CaLaAsS (No. 160) by PBEsol → volume 25.9 Å³/atom
BaZrO₃ (No. 148) by vdW-DF3-opt1 → volume 16.1 Å³/atom; vs experiment: BaZrO3 (Pm-3m): volume = 14.73 Å³/atom (diffraction)
Ca₂SeTe (No. 123) by LDA → volume 27.4 Å³/atom
BaSrZnSeO6 (F-43m) by PBEsol+D3(BJ) → volume 11.8 Å³/atom
TiNbCu₄ (No. 71) by HSE06 → volume 13.4 Å³/atom
TaNbV₂N₄ (No. 25) by optPBE-vdW → volume 10.0 Å³/atom
cadmoselite (CdSe), uniaxial strain ε = -1.5% along [112̄0] by SOGGA → volume 27.8 Å³/atom; vs experiment: unstrained CdSe (P63mc): volume = 28.05 Å³/atom (diffraction)
Cu2ZnHfSe4 (I-4) by mBEEF → volume 23.1 Å³/atom
Pb2Sn2S3Se (R-3m), -1.5% uniaxial strain along [0001] by MACE-MPA-0 (machine-learned potential) → volume 26.7 Å³/atom
Pd₄AuIn (No. 12), at 12 GPa by r²SCAN+SOC → volume 15.0 Å³/atom
GaAl₂PAs₂ (No. 156), biaxially strained by -1.2% in the (0001) plane by PBEsol+D3 → volume 21.4 Å³/atom
NbZn₂Ga (No. 123) by r²SCAN → volume 15.0 Å³/atom
Cr5MoSi2 (P-4m2) by MACE-MPA-0 (machine-learned potential) → volume 12.0 Å³/atom
TaNb2W2Ru (Cmmm) by r²SCAN → volume 16.4 Å³/atom
La3SbBiAs (C2/c), at 0.5 GPa by HSE06 → volume 33.3 Å³/atom
SrAlGaTe4 (I222) by SevenNet-0 (machine-learned potential) → volume 34.0 Å³/atom
Sn₃PtS₃Se₅ (No. 156) by r²SCAN+rVV10 → volume 23.8 Å³/atom
InGaO3 (R3c), +0.75% biaxial strain in the (0001) plane by PET-MAD-S 1.6 (machine-learned potential) → volume 11.1 Å³/atom; vs experiment: unstrained InGaO3 (P63/mmc): volume = 11.42 Å³/atom (diffraction)
Ca₂Pd₃Au (No. 166) by PET-OMat-S (machine-learned potential) → volume 19.9 Å³/atom
NaPdPS₄ (No. 140) by optB88-vdW → volume 23.6 Å³/atom; vs experiment: volume = 23.33 Å³/atom (diffraction)
β-Mg₂V₂O₇, biaxially strained by -2% in the (010) plane by PBEsol → volume 11.8 Å³/atom; vs experiment: unstrained Mg2V2O7 (P-1): volume = 12.13 Å³/atom (diffraction)
Sr₃GeO₅ (No. 215) by SevenNet-l3i5 (machine-learned potential) → volume 17.0 Å³/atom
Li₂CdSiTe₄ (No. 121) by PET-OMAD-S+D3(BJ) (machine-learned potential) → volume 28.2 Å³/atom
BaLaAgS₃ (No. 63), uniaxial strain ε = +1.5% along [001] by r²SCAN+SOC → volume 26.6 Å³/atom
Pb₅SnS₆ (No. 12) by r²SCAN → volume 26.3 Å³/atom
Cu3O (P-31m) by r²SCAN-L → volume 10.9 Å³/atom
In₃Sc₂Os (No. 123) by PBEsol → volume 21.5 Å³/atom
Pt₂CuGa (No. 65) by optB86b-vdW → volume 14.1 Å³/atom
Ga₃AlN₃Sb (No. 160) by HSE06 → volume 14.8 Å³/atom
SrMg₂InGa (No. 42) by PET-MAD-S 1.6 (machine-learned potential) → volume 26.1 Å³/atom
HfNAt (Pmmn) by r²SCAN+D3(BJ) → volume 24.9 Å³/atom
SrLa2S2F4 (I4/mmm), +0.5% biaxial strain in the (001) plane by HISS+SOC → volume 18.1 Å³/atom